When beta-SrSi2 (space group I4_1/amd) ((110) in-plane biaxial strain of +3%, no out-of-plane cell relaxation) is calculated with PBE, the theoretical band gap is 0.00 eV. Experiment gives unstrained SrSi2 (P4332) a band gap of 0.04 eV (polycrystal, electrical transport).
When 4H-ZnS (space group P63mc) (-0.8% biaxial strain in the (10-10) plane) is calculated with HSE06@PBE, the theoretical band gap is 3.49 eV. Experimentally, unstrained ZnS (4H, P63mc) has a band gap of 3.85 eV.
When Y2ScAlO6 (space group P-6m2) is calculated with HSEsol, the theoretical band gap is 4.83 eV.
We ran HSE03 on LiCuTa2O6 (space group R3) and found that its theoretical band gap is 2.22 eV.
We ran PBE+D3(BJ) on PbSrGe2O6 (space group P4/mmm) and found that its theoretical band gap is 0.00 eV.
When rhombohedral WS2 is calculated with r²SCAN+rVV10, the theoretical band gap is 1.17 eV. Experiment gives it an optical gap of 2.07 eV (3R).
We ran PBEsol on ScGaO3 (space group R3c) (at the lattice parameters of ScAlO3) and found that its theoretical band gap is 4.76 eV.
When Cs2LiBiCl6 (space group Fm-3m) (at a pressure of 4 GPa) is calculated with PBE0, the theoretical band gap is 5.24 eV.